Calculated properties

chrysene (C18H12) | rVV10 | calculated band gap 2.28 eV [measured: optical gap 3.3 eV (20 K, transmission EELS)]
SnHgZn2S4 (I-42m), -2% (001) biaxial strain | DFT-PBEsol | volume 23.3 Å³ per atom
Ta4MoSSe9 (R3m) | r2SCAN+rVV10 | density of states within about 0.4 eV of the Fermi level 0.511 states/eV per atom
Hf2VB6 (P6/mmm) | PET-MAD-S 1.6 (machine-learned potential) | energy of formation -0.96 eV per atom
TiNiCo2 (P4/mmm), at 5 gigapascals | SCAN (remark: doubtful) | net moment 0.46 μB per atom
Au2GaSn2 (Cmc21) | rev-vdW-DF2 | density of states within about 0.2 eV of the Fermi level 0.260 states/eV per atom
CdZn5 (Cmmm) | DFT-PBEsol | reflectance at 589 nm 92.75 % | refractive index at 589 nm 0.572 | extinction coefficient at 589 nm 5.391 | refractive index at 193 nm 0.143 | extinction coefficient at 193 nm 1.823
Pb5S3Se2 (Immm) | PBE0 | calculated band gap 1.05 eV
MnAl (Imma), spins ferromagnetic | DFT (r2SCAN) (remark: doubtful: it includes the strain energy of another functional's geometry) | energy of formation -0.16 eV per atom [measured: MnAl (phase not stated): formation enthalpy -43.4 kJ/mol]
Ca2Ni4AgBi3 (P-4m2) | hybrid DFT (HSE06) | calculated band gap 0.00 eV
Cs2TaSBr5 (I4mm) | PET-OMAD-S (machine-learned potential) | lowest optical phonon at the zone centre (negative if imaginary) 32.39 cm⁻¹
CaInBr3 (Pnma) | DFT (LDA) | calculated smallest direct gap 2.558 eV
cubic perovskite BaTiO3 | PBEsol+U | calculated smallest direct gap 1.874 eV [measured: band gap 3.41 eV (thermal gap from high-temperature equilibrium conductivity (above 600 C), conductivity minimum vs PO2)]
CoPtPdNi5 (P4/mmm) | DFT (LDA) | net moment 0.69 μB per atom
AgAl3Bi2Se2 (P-4m2) | hybrid DFT (HSE06) | calculated smallest direct gap 0.383 eV | hole mass (harmonic mean over directions) 0.106 m_e
Rh6NiPt (Cmmm) | DFT-PBEsol | density of states within about 0.2 eV of the Fermi level 1.478 states/eV per atom | spin polarisation near the Fermi level -1.28 % | largest spin moment on one atom 0.393 μB